According to HSE06, CsCl-type cesium iodide (Pm$\bar{3}$m, No. 221) has a calculated least direct gap of 4.81 eV. Measurements on CsI (Pm-3m) find a band gap of 6.3 eV (B2 (CsCl-type)).
At the B3LYP level, ferruccite (sodium tetrafluoroborate) (Cmcm, No. 63) shows a calculated least direct gap of 10.55 eV.
At the G0W0@r2SCAN level, Rb$_{3}$Ta$_{2}$AsS$_{11}$ (Cc, No. 9) (after r2SCAN+rVV10 structural relaxation) shows a calculated least direct gap of 3.38 eV. Experimentally, it has an optical gap of 2.21 eV (powder, electronic absorption spectroscopy).
According to HISS, CsInTe$_{2}$ (C2/c, No. 15) (after r2SCAN+rVV10 structural relaxation) has a calculated least direct gap of 2.62 eV.
According to G0W0@HSE06, rock-salt MnO (Fm-3m) (on the r2SCAN+U structure) has a calculated least direct gap of 4.24 eV.
At the LAK level, CsInCl$_{3}$ (I4/m, No. 87) shows a calculated least direct gap of 2.65 eV. Experiment gives it an optical gap of 2.9 eV (charge-ordered distorted double perovskite, 300 K, optical absorbance in diamond anvil cell).
According to PBE0, bismuth oxyiodate (Pca2$_{1}$, No. 29) (after r2SCAN+rVV10 structural relaxation) has a calculated least direct gap of 4.52 eV.
According to HSE06, wolframite-type zinc tungstate has a calculated least direct gap of 4.56 eV.
According to PBE0, barium gadolinium niobate (I4/m, No. 87) has a calculated least direct gap of 5.37 eV.
According to r2SCANh, orthorhombic lanthanum gallate has a calculated least direct gap of 5.48 eV. Experimentally, LaGaO3 (Pnma) has a band gap of 4.4 eV (orthorhombic perovskite).
According to LAK, rock-salt CsH (Fm-3m) has a calculated least direct gap of 2.64 eV. Measurements on it find a band gap of 4.4 eV (at zero pressure).
At the revTPSS level, silver niobate (Pbcm, No. 57) shows a calculated least direct gap of 1.65 eV. Experimentally, it has a band gap of 2.8 eV (polycrystal, UV-vis absorption).
At the r2SCAN level, Ba$_{2}$GdInSe$_{5}$ (Cmc2$_{1}$, No. 36) shows a calculated least direct gap of 1.53 eV. When it is measured, the band gap is 2.24 eV (diffuse reflectance).
At the vdW-DF3-opt2 level, α-manganese sulfate shows a calculated least direct gap of 2.28 eV.
At the G0W0@r2SCAN level, stibnite antimony trisulfide (after r2SCAN+rVV10 structural relaxation) shows a calculated least direct gap of 2.07 eV. In the lab, it shows a smallest direct gap of 1.72 eV (single crystal, direct, optical absorption).
At the HISS level, tiemannite (mercury selenide) (after r2SCAN+rVV10 structural relaxation) shows a calculated least direct gap of 0.13 eV. When it is measured, the band gap is 0.0 eV (zero-gap material).